| Formula | Space group | Case | Functional | Remark | Calculated energy gap [eV] | experiment |
|---|---|---|---|---|---|---|
| Pb2SeS | P4/mmm | +4.5% shear strain between [001] and [110] | CAM-B3LYP | - | 3.00 | unstrained PbS0.5Se0.5 (alloy, Fm-3m): band gap = 0.33 eV (300 K) |
| monoclinic Cd2Hg4SeTe5 | Cm, no. 8 | - | M06-SX | - | 0.42 | - |
| rhombohedral GaN5Sc2Y2 | R-3m, no. 166 | - | PBEsol0 | - | 1.90 | - |
| tetragonal Al4HfPd5 | P4/mmm, no. 123 | - | r2SCAN | - | 0.00 | - |
| tetragonal CdNiPdSc | P4/nmm, no. 129 | - | PBEsol | - | 0.00 | - |
| Sn3S | Pmm2 | - | HSEsol | - | 0.00 | - |
| monoclinic AgF6S16Sb | C2/c, no. 15 | - | PBEsol | - | 2.48 | - |
| monoclinic As3Ge2Hg2P | C2, no. 5 | -0.5% biaxial strain parallel to (001) | r2SCAN | - | 0.00 | - |
| monoclinic Al2Cl2SSe | Pm, no. 6 | -2.4% axial strain in the [010] direction | HSE06+D3 | - | 4.60 | - |
| cubic Br6Rb3Sb | Fm-3m, no. 225 | at 3 GPa | HSE06@PBE | - | 3.49 | - |
| orthorhombic C4H6N2S2Sn | Pmmn, no. 59 | at 2 GPa | HSE06+D3 | - | 4.87 | - |
| monoclinic GaSbSe | Cm, no. 8 | - | HSE06 | - | 1.80 | - |
| trigonal Cd2CsSb2Tl | P-3m1, no. 164 | at the lattice parameters of CsTlZn2Sb2 | r2SCAN | doubtful: so small a gap may close between the k-points | 0.05 | - |
| PdCuIn | P-6m2 | on the lattice of AgCuIn | LDA (VWN) | - | 0.00 | - |
| monoclinic NiPd2RuSi4 | Pm, no. 6 | +0.5% axial strain in the [010] direction | HSE06 | - | 0.00 | - |
| monoclinic C12H8AgN5O3 | C2, no. 5 | at 4 GPa | r2SCAN+D3(BJ) | - | 1.63 | - |
| orthorhombic MgO4Sn2Zn | Imm2, no. 44 | - | HSE06+D3 | - | 2.27 | - |
| triclinic As3B4GaPSb | P1, no. 1 | at 6 GPa | r2SCAN | - | 1.05 | - |
| beta-Li3N | P63/mmc | - | BLYP | - | 1.57 | Li3N (P6/mmm): band gap = 2.2 eV (300 K) |
| Al4As3Sb | R3m | - | HSE06 | - | 1.26 | - |
| Hf5C3P2 | R-3m | - | r2SCAN | - | 0.00 | - |
| orthorhombic AgCuGa3Ni3 | Pmm2, no. 25 | at 8 GPa | LDA | - | 0.00 | - |
| orthorhombic barium orthothiosilicate (Ba2SiS4) | Ama2, no. 40 | - | DSH | - | 4.86 | - |
| orthorhombic lanthanum yttriate (LaYO3) | Imma, no. 74 | - | mBJ | - | 4.32 | - |
| fcc Ar | Fm-3m | +1.6% biaxial strain in the (111) plane, other dimensions held | DSH | doubtful: the differences between the cells may be largely numerical noise or rounding | 14.76 | unstrained Ar (fcc, Fm-3m): band gap = 14.19 eV |
| trigonal Cd3S2Te | P-3m1, no. 164 | - | PBEsol | - | 0.00 | - |
| rhombohedral Au6Pd | R-3m, no. 166 | - | r2SCAN | - | 0.00 | - |
| CdI2-type iron dibromide | P-3m1, no. 164 | 120° spin spiral | LDA | - | 0.00 | - |
| trigonal NbS7SeW3 | P3m1, no. 156 | - | LDA | - | 0.00 | - |
| orthorhombic GePdTi | Pnma, no. 62 | +0.5% axial strain in the [001] direction | PBEsol | - | 0.00 | - |
| rhombohedral BeCdSeTe | R3m, no. 160 | - | evGW@r2SCAN | - | 1.70 | - |
| C15 Cr2Nb | - | at 4.5 GPa | mBEEF | - | 0.00 | - |